Calculated properties

Task: estimate the r2SCAN result for Mg₄ZnO₅ (space group I4/mmm, No. 139).
Answer: mean lattice thermal conductivity at 300 K 22.23 W/(m K), lattice thermal conductivity across the c axis at 300 K 24.93 W/(m K) and mean lattice thermal conductivity at 300 K with a single isotope of each element 23.29 W/(m K)

Task: estimate the r2SCAN result for TaTi₃Mo₄ (space group Pmmm, No. 47) (remark: doubtful).
Answer: phonon-limited resistivity at 300 K 40.1 μΩ cm

When SiO2 (rutile (stishovite), P42/mnm) is measured, the highest zone-centre phonon is 967 cm⁻¹ (Raman scattering).
Task: estimate the r²SCAN+D4 result for SiO₂ (space group Cc, No. 9) (remark: without LO-TO splitting).
Answer: highest zone-center phonon 1256 cm⁻¹

Q: What does HSEsol give for Na₃AlP₂ (space group Ibam, No. 72)?
A: The calculated band gap is 2.13 eV.

Q: What does PBEsol+D3(BJ) give for In₃Al₄P₇ (space group R3m, No. 160) (+2.4% uniaxial strain along [1-100])?
A: The energy relative to the unstrained cell is 4.181 meV/atom and the uniaxial stress, positive in tension is 2.534 GPa.

Task: estimate the HSE06 result for Pb2CdSnTe4 (space group P4mm) (-2.4% biaxial strain in the (110) plane).
Answer: calculated band gap 0.00 eV

Q: What does PET-OMat-S (machine-learned potential) give for ZrRuGa (space group Imma, No. 74)?
A: The volume is 16.8 Å³ per atom.

Task: estimate the r2SCAN result for LuAlNb₂O₈ (space group Cm, No. 8).
Answer: calculated smallest direct gap 3.771 eV

Q: What does HSE06 give for AlZr₂Ti (space group P4/mmm, No. 123)?
A: The density of states within about 0.2 eV of the Fermi level is 0.883 states/eV per atom and the mean Fermi velocity is 3.761 10⁵ m/s.

Q: What does LDA give for Hf3S2SeTe3 (space group R3) (-3% biaxial strain in the (0001) plane, other dimensions held)?
A: The density of states within about 0.2 eV of the Fermi level is 0.297 states/eV per atom.

Task: estimate the MS1 result for Ba₂MgS₂Cl₂ (space group I4/mmm, No. 139).
Answer: volume 28.2 Å³ per atom

Task: estimate the r²SCANh result for ScSbNi₂O₆ (space group R3, No. 146) (-1.5% biaxial strain in the (11-20) plane) (remark: not the ground state).
Answer: magnetic moment 0.40 μB per atom

Task: estimate the r2SCAN result for ZrVGe (space group P4/nmm, No. 129).
Answer: density 7.057 g/cm³, mean distance to the nearest neighbour 2.645 Å, lattice constant a 3.714 Å, lattice constant c 7.329 Å and mean distance from the Ge site to its 9 nearest neighbours 2.696 Å

Q: What does PBEsol give for K₃H₃Br₂ClI₃ (space group P1, No. 1)?
A: The hole mass (harmonic mean over directions) is 0.721 m_e, the shear modulus (Hill average) is 2.60 GPa, the Young's modulus (Hill average) is 6.88 GPa, the highest zone-centre vibration of the computed cell is 1863 cm⁻¹, the energy of mixing from KHClI and KHBrI in the Pm structure is 0.073 meV/atom and the Poisson's ratio (Hill average) is 0.322.

Q: What does HSE03+SOC give for Zr₃SSeTe₄ (space group P3m1, No. 156) (-2% biaxial strain in the (0001) plane)?
A: The calculated band gap is 0.00 eV.

As measured, SrMnGe (P4/nmm) has a volume of 24.26 Å³/atom (diffraction).
Task: estimate the SevenNet-0 (machine-learned potential) result for SrMnGe (space group P4/nmm, No. 129).
Answer: volume 27.9 Å³ per atom

Q: What does r²SCAN+SOC give for MnP-type PtGe (space group Pnma) (-0.75% biaxial strain in the (100) plane)?
A: The density of states within about 0.2 eV of the Fermi level is 0.235 states/eV per atom, the energy relative to the unstrained cell is 1.152 meV/atom and the mean in-plane stress, positive in tension is -1.550 GPa.

Q: What does r²SCAN+D3(BJ) give for MgSc2GeN4 (space group I-42m)?
A: The electron effective mass is 0.47 electron masses.

Q: What does HSE06 give for Mg2CdZnTe4 (space group Cm)?
A: The mean distance from Cd to its 4 nearest neighbours is 2.824 Å and the mean distance from Mg to its 4 nearest neighbours is 2.792 Å.

Task: estimate the r2SCAN result for Li₂MgBr₄ (space group Cmmm, No. 65) (remark: without LO-TO splitting).
Answer: highest zone-center phonon 339 cm⁻¹

Task: estimate the r2SCAN result for K₂Li₄LaAcAs₄ (space group C2/m, No. 12).
Answer: static dielectric constant 18.2

Task: estimate the r2SCAN result for CsNaLi₂Se₂ (space group P4mm, No. 99).
Answer: calculated band gap 2.40 eV

Q: What does HSE06 give for Zn5NiO6 (space group C2/m)?
A: The hole mass (harmonic mean over directions) is 0.933 m_e and the largest spin moment on one atom is 1.733 μB.

Q: What does HSE06 give for Al₂NP (space group Pmn2₁, No. 31)?
A: The calculated smallest direct gap is 1.103 eV.